r2SCAN predicts that K2Li2GeSe4 (Fddd, no. 70) has a static ε_r of 12.
PBE+D3(BJ) gives WMoS2Se2 (P-6m2, no. 187) a reciprocal of the direction-averaged inverse hole effective mass of 0.761 m_e, a modulus of rigidity (Hill average) of 45.41 GPa, a Hill-averaged Young's modulus of 108.9 GPa, a stiffness matrix element C11 of 218.6 GPa and a stiffness matrix element C12 of 46.29 GPa.
rev-vdW-DF2 gives YGe2SbTe5 (P3m1, no. 156) (at 2 GPa) a reciprocal of the direction-averaged inverse hole effective mass of 0.108 m_e.
PBE+D3(BJ) predicts that CdI2-type hafnium disulfide (-1% uniaxial strain along [1-100]) has a unit-cell edge length a of 3.581 angstrom, a unit cell dimension c of 5.776 angstrom, a density of 6.244 g/cm3, a mean NN distance of 2.532 angstrom, a minimum first-shell coordination distance d_min of Hf of 2.532 angstrom and a longest center-to-vertex distance in the Hf coordination polyhedron of 2.540 angstrom. In experiments on unstrained HfS2 (CdI2 type, P-3m1), a = 3.635 Å. In experiments on unstrained HfS2 (hexagonal, P-3m1), the density is 6.03 g/cm³ (theoretical density).
r2SCAN gives Hf3V3Al6C10 (P-3m1) (-2.25% biaxial strain in the (0001) plane) a DOS within ~0.4 eV of E_F of 0.217 states/eV per atom.
r2SCAN predicts that Co2NF (R3m, no. 160) (remark: doubtful: it includes the strain energy of another functional's geometry) has a formation energy per atom of -0.6 eV per atom.
PBEsol gives tetragonal barium peroxide (remark: doubtful) a birefringence Δn (n_e − n_o) of 0.078.
PET-MAD-S 1.6 (machine-learned potential) gives AlB3N4 (P3m1, no. 156) (-1% biaxial strain in the (11-20) plane) a strain energy per atom of 3.560 meV per atom and a mean in-plane stress σ_∥ (positive = tensile) of -8.311 GPa.
PBEsol gives CaPbTi2O6 (Pmm2) (-2.25% uniaxial strain along [010]) a unit-cell edge length a of 3.746 angstrom, a length of lattice vector b of 7.402 angstrom, a unit cell dimension c of 4.593 angstrom, a density of 5.724 g/cm3, a mean NN distance of 1.954 angstrom and a minimum first-shell coordination distance d_min of O of 1.754 angstrom.
PBE predicts that NaCl-type calcium selenide (+0.75% uniaxial strain along [110]) has a density of 3.715 g/cm3, a mean NN distance of 2.979 angstrom, a minimum first-shell coordination distance d_min of Se of 2.979 angstrom, a longest center-to-vertex distance in the Se coordination polyhedron of 2.989 angstrom and a mean transverse strain ε_trans of -0.182 %. Experimentally, unstrained CaSe (cubic, Fm-3m) has a density of 3.8 g/cm³ (298 K).
PW91 predicts that simple cubic arsenic has a Fermi-surface average of v_F of 16.32 10⁵ m/s.
PBE predicts that the Sc-Fe compound ScFe2 (Fd-3m, no. 227) (remark: doubtful: it includes the strain energy of another functional's geometry) has a formation energy per atom of -0.2 eV per atom.
PBE predicts that Y3Si6N11 (P4bm) (+2% uniaxial strain along [001], other dimensions held) has a calculated lowest direct bandgap of 3.004 eV.
PBEsol gives silica (C2, no. 5) an atomic volume of 17 Å³/atom. Experimentally, SiO2 (P3221) has a volume of 13.03 Å³/atom (diffraction).
PBE gives barium silver zirconium telluride (BaAg2ZrTe4) (Cmm2, no. 35) a unit-cell edge length a of 8.818 angstrom, a length of lattice vector b of 10.61 angstrom, a unit cell dimension c of 6.083 angstrom, a density of 5.569 g/cm3, a mean NN distance of 2.847 angstrom and a minimum first-shell coordination distance d_min of Zr of 2.731 angstrom.
WC predicts that In2AsSb (P3m1, no. 156) has an atomic volume of 31 Å³/atom.
LDA predicts that CsTiSSe (Pmm2, no. 25) has a total magnetic moment per atom of 0.2 μB/atom.
PBEsol gives SrSi6N8 (Imm2) a longest center-to-vertex distance in the N coordination polyhedron of 1.766 angstrom.
GLLB-SC predicts that a freestanding sheet of Mo2SSe3 has an effective mass of electrons of 0.48 m_e.
SevenNet-0 (machine-learned potential) gives hafnium aluminum carbide (Hf5Al2C3) (R-3m, no. 166) (remark: without LO-TO splitting) an ω_max(Γ) of 587 1/cm.
PBEsol predicts that wurtzite AlN (P63mc) has a Debye temperature from elastic constants of 917.4 K. Experiment gives it a Debye temperature of 950 K.
PBE gives strontium lanthanum gold silicide (SrLaAuSi3) (Amm2, no. 38) (remark: doubtful) a DOS within ~0.4 eV of E_F of 0.426 states/eV per atom.
PBEsol predicts that the Ti-Ga-Pb compound Ti6GaPb (P-6m2, no. 187) (remark: doubtful) has a DOS within ~0.2 eV of E_F of 0.879 states/eV per atom.
RPBE predicts that Al3P2As (Cc) (remark: doubtful) has an effective mass of electrons of 0.33 m_e.
PET-OMat-S (machine-learned potential) gives SrPbTi2O6 (P4/mmm) an atomic volume of 12 Å³/atom.
PBEsol gives magnesium cadmium zinc oxide (MgCdZn4O6) (P2/m, no. 10) (+1.6% biaxial strain in the (001) plane, other dimensions held) a calculated band gap E_g of 0.5 eV.
LDA predicts that InGaO3 (R32) (+1% biaxial strain in the (0001) plane) has a strain energy per atom of 2.699 meV per atom and a mean in-plane stress σ_∥ (positive = tensile) of 3.888 GPa.
PBE predicts that tin germanide (Sn4Ge3) (C2/m, no. 12) (-2.4% biaxial strain in the (010) plane) has a DOS within ~0.2 eV of E_F of 0.464 states/eV per atom and a mean in-plane stress σ_∥ (positive = tensile) of -0.984 GPa.
PBE+D3(BJ) predicts that MgZnCl4 (C2/m) has a minimum first-shell coordination distance d_min of Mg of 2.492 angstrom and a longest center-to-vertex distance in the Mg coordination polyhedron of 2.498 angstrom.
PBE0@PBE predicts that Ga4Se3S (P3m1, no. 156) (-2.4% biaxial strain in the (0001) plane) has a calculated band gap E_g of 2.7 eV.
PBEsol predicts that AlTaO4 (P-4m2) (at 6 GPa) has a unit-cell edge length a of 3.363 angstrom, a unit cell dimension c of 5.033 angstrom, a density of 7.930 g/cm3, a mean NN distance of 1.903 angstrom, a minimum first-shell coordination distance d_min of O of 1.900 angstrom and a longest center-to-vertex distance in the O coordination polyhedron of 1.906 angstrom. When AlTaO4 (alumotantite, Pbcn) at ambient pressure is measured, the density is 7.47 g/cm³.
PBEsol predicts that WC-type tungsten mononitride has a unit-cell edge length a of 2.839 angstrom, a unit cell dimension c of 2.881 angstrom, a density of 16.33 g/cm3, a mean NN distance of 2.182 angstrom and a minimum W–neighbor distance d_min of 2.182 angstrom. Measurements on it find a = 2.893, c = 2.826 Å (simple hexagonal, 298 K) and a density of 15940 kg/m³ (hexagonal).